[GW (G₀W₀@PBE)] Al2O3 [R-3]: calculated band gap = 8.58 eV; vs expt.: Al2O3 (phase not stated): band gap = 8.8 eV (direct)
[HSE06@PBE] Cd3SSe2 [P3m1]: calculated band gap = 1.34 eV
[DFT-PBE] GeSiN2O [P21], biaxially strained by -1.2% in the (001) plane: calculated band gap = 3.69 eV
[LDA+SOC] AcH2 [Fm-3m]: calculated band gap = 0.00 eV
[DFT-r2SCAN] ordered InSe0.5S0.5, two-dimensional crystal: calculated band gap = 2.09 eV
[GW (G₀W₀@PBE)] NaNO2 [Imm2], uniaxial strain ∥ [010]: +0.8%: calculated band gap = 6.61 eV; vs expt.: unstrained NaNO2 (Imm2): optical gap = 3.22 eV (77 K, optical absorption onset)
[DFT-r2SCAN] B20 PtAl [P213], pressurized to 2 GPa: calculated band gap = 0.00 eV; vs expt.: PtAl (P213) at ambient pressure: band gap = 0 eV (a metal, no gap)
[DFT-PBE] Sc2Au2Sn [P4/mbm]: calculated band gap = 0.00 eV
[rSCAN] In2Ga3P3As2 [Cm], biaxially strained by -2.25% in the (100) plane: calculated band gap = 1.02 eV
[DFT (LDA)] Pt3Ga2Sn2 [Cm]: calculated band gap = 0.00 eV
[PBE+U] AlBiFe2O6 [R3], cell parameters taken from TiBiFe2O6: calculated band gap = 1.49 eV
[DFT-PBEsol] ordered Mo0.5W0.5S2 [P-6m2]: calculated band gap = 0.76 eV; vs expt.: Mo0.5W0.5S2 (alloy, P63/mmc): band gap = 1.4 eV (photoluminescence at ambient conditions)
[rev-vdW-DF2] Sn5Cu3O8 [P4mm], -1.5% biaxial strain in the (001) plane: calculated band gap = 0.00 eV
[DFT-PBEsol] Mn3AuZn2 [Cmmm], uniaxial strain ∥ [001]: +1.6%: calculated band gap = 0.00 eV
[HSEsol] TaVSn2S6TeSe [P3m1], biaxially strained by +0.8% in the (0001) plane: calculated band gap = 0.00 eV
[DFT-PBE] La2YScO6 [Pm]: calculated band gap = 3.49 eV
[HSE06@PBE] MgCdZnTe3 [P3m1], +1% biaxial strain in the (0001) plane, other dimensions held: calculated band gap = 1.63 eV
[GW (G₀W₀@PBEsol)] HfSnO4 [Cmmm], uniaxial strain ∥ [100]: +2.4%: calculated band gap = 3.79 eV
[PBE0@PBE] Sn5S7Se3 [P3m1]: calculated band gap = 1.76 eV; vs expt.: Sn5S7Se3 (alloy, P-3m1): band gap = 1.8 eV (indirect absorption edge at 5-300 K)
[GW (G₀W₀@PBE)] LuAgZnP2 [P3m1], uniaxial strain ∥ [0001]: +2% (remark: doubtful): calculated band gap = 0.78 eV
[DFT-HSE06] YTi4Cu3O12 [Im-3]: calculated band gap = 0.00 eV
[GW (G₀W₀@PBE)] smithsonite (ZnCO3): calculated band gap = 6.16 eV
[DFT-HSE06] ordered W0.25Mo0.75O3 [Pm]: calculated band gap = 2.62 eV
[HSE06@PBE] Ga2Al2GeO8 [C2/m]: calculated band gap = 4.86 eV